Computed values

Q: What does rVV10 give for GeBi2Sb2S7 (space group P-3m1)?
A: The lowest zone-centre optic mode frequency (negative when imaginary) is -61.50 cm^-1.

Task: estimate the r2SCAN result for Ba2TaO4 (space group I4/mmm).
Answer: length of lattice vector a 4.096 Å, c 13.38 Å, D_calc 7.685 g/cc and mean nearest-neighbour (NN) spacing 2.219 Å

Q: What does MACE-MPA-0 (machine-learned potential) give for PtNi2Si (space group I-4m2)?
A: The VRH shear modulus G is 42.68 GPa, the VRH-averaged elastic modulus E is 120.6 GPa, the elastic stiffness constant C11 is 248.3 GPa, the elastic stiffness constant C12 is 230.4 GPa, the elastic stiffness constant C13 is 203.2 GPa and the elastic stiffness constant C33 is 299.7 GPa.

Task: estimate the HSE06 result for La3RuSn (space group Pm-3m) (at 2 GPa).
Answer: D(E) averaged from about 0.2 eV below to about 0.2 eV above EF 0.374 states/eV per atom

Task: estimate the MACE-MPA-0 (machine-learned potential) result for Sc5Ga3 (space group P4/mmm) (remark: doubtful: it relaxed to a cell whose proportions differ from the given one's by over 8%).
Answer: formation energy per atom -0.47 eV per atom
In the lab, Sc5Ga3 (P63/mcm) shows a formation enthalpy of -475.2 kJ/mol (powder, 298 K, direct synthesis calorimetry).

Task: estimate the HSE06 result for La2PdAs2 (space group P63/mmc) (+3% biaxial strain in the (0001) plane, other dimensions held).
Answer: D(E) averaged from about 0.2 eV below to about 0.2 eV above EF 0.072 states/eV per atom

Task: estimate the PBEsol result for Mo6SnPb (space group Pm-3) (-0.75% biaxial strain in the (001) plane).
Answer: theoretical bandgap energy 0.00 eV

Task: estimate the PBEsol result for Hg2MgSSe2 (space group P-3m1).
Answer: D_calc 7.969 g/cc, mean nearest-neighbour (NN) spacing 2.740 Å, length of lattice vector a 3.930 Å, c 9.587 Å and average Hg-site bond length (6 nearest neighbors) 2.797 Å

Task: estimate the r2SCAN+rVV10 result for ZnMn2TiO6 (space group R3) (-0.75% biaxial strain in the (0001) plane).
Answer: theoretical bandgap energy 1.10 eV

Task: estimate the r2SCAN-L result for TiSiC2 (space group R3m).
Answer: formation energy per atom -0.20 eV per atom

Task: estimate the r2SCAN result for ScInN2 (space group R-3m).
Answer: lowest zone-centre optic mode frequency (negative when imaginary) 139.2 cm^-1

Task: estimate the r2SCAN+D3(BJ) result for Sn3TeS3Se2 (space group P3m1).
Answer: mean atomic volume 25.5 Å3/atom